{"formula": "BaCuTeF", "sg": "P4/nmm", "experiment": "a = 4.43, c = 9.371 Å (cell quoted from ICSD entry 245624)", "xc": "optB88-vdW", "unit-cell edge length a [angstrom]": 4.447, "c lattice constant [angstrom]": 9.325}
{"formula": "cubic perovskite RbCaF3", "experiment": "a = 4.445 Å (cubic perovskite)", "xc": "optB88-vdW", "unit-cell edge length a [angstrom]": 4.456}
{"formula": "CaTa2O6", "sg": "Pnma", "experiment": "a = 11.068, b = 7.505, c = 5.378 Å (diffraction, on the paper's own axes)", "xc": "BLYP", "unit-cell edge length a [angstrom]": 11.331, "lattice constant b [angstrom]": 7.624, "c lattice constant [angstrom]": 5.468}
{"formula": "Os2Si3", "sg": "Pbcn", "experiment": "a = 11.094, b = 8.927, c = 5.551 Å (diffraction, on the paper's own axes)", "xc": "revPBE", "unit-cell edge length a [angstrom]": 11.269, "lattice constant b [angstrom]": 9.048, "c lattice constant [angstrom]": 5.638}